lutetium bromide (LuBr3) in No. 176 | r²SCAN (remark: doubtful) | electron band mass: 1.08 m₀
C32H22CuN8O4S4 in No. 1 | rVV10 (remark: doubtful) | electron band mass: 2.77 m₀
barium aluminum sulfide (BaAl4S7) in No. 15 | r²SCAN | electron band mass: 0.76 m₀
gallium aluminum arsenide (Ga5Al3As8) in No. 160 | r²SCAN | electron band mass: 0.08 m₀
C4H16B5NO11 in No. 1 | PBEsol+D3 | electron band mass: 0.73 m₀
ScSb3Se4Te2, 2D sheet, uniaxial strain of +3% in the sheet plane, transverse to the shortest primitive vector | r²SCAN | electron band mass: 0.21 m₀
LuAlO3 in R3m | rSCAN | electron band mass: 1.66 m₀
Pb5CdSe3Te3 in No. 156 | GGA-PBEsol | electron band mass: 0.16 m₀
potassium titanium oxide (K2Ti4O9) in No. 12, [010] axis strained uniaxially by -2.4% | r²SCAN (remark: doubtful: the k-points may have missed a band edge, or a crossing of bands) | electron band mass: 2.29 m₀
C5BCl2MnO5 in Fdd2, at 3 GPa | r2SCAN+D3(BJ) | electron band mass: 1.95 m₀
LaTiNO2 in I212121, +2% biaxial strain in the (001) plane | GGA-PBEsol | electron band mass: 0.94 m₀
CTe2 in No. 60, P = 1 GPa | rVV10 (remark: doubtful: the gap is so narrow that the bands may be inverted) | electron band mass: 0.48 m₀
Cs2BaGe2Te4 in No. 12 | GGA-PBEsol | electron band mass: 0.23 m₀
COS in R3m | PBEsol+D3(BJ) (remark: doubtful) | electron band mass: 2.31 m₀
lithium cadmium nitride (Li4CdN2) in No. 12 | GGA-PBEsol (remark: doubtful: it relaxed to a cell whose proportions differ from the given one's by over 8%) | electron band mass: 0.62 m₀
zinc-blende CdSe in F-43m, +0.8% biaxial strain in the (110) plane | GGA-PBEsol | electron band mass: 0.05 m₀ [measured: CdSe (F-43m): electron mass 0.119 m_e (film, doped, 10.5 nm, 4.2 K, cyclotron resonance)]